Simulation summary

| compound | symmetry | system | theory | density of states within about 0.2 eV of the Fermi level [states/eV per atom] | mean Fermi velocity [10⁵ m/s] | spin polarisation near the Fermi level [%] | largest spin moment on one atom [μB] | experiment |
|---|---|---|---|---|---|---|---|---|
| B₂Cr | P6/mmm, no. 191 | on the lattice of MoB2 | r2SCAN meta-GGA | 0.344 | 4.098 | 48.84 | 2.428 | unstrained B2Cr (hexagonal C32 (AlB2-type), P6/mmm): ordered moment 0.5 μB (single crystal, for Cr, neutron scattering) |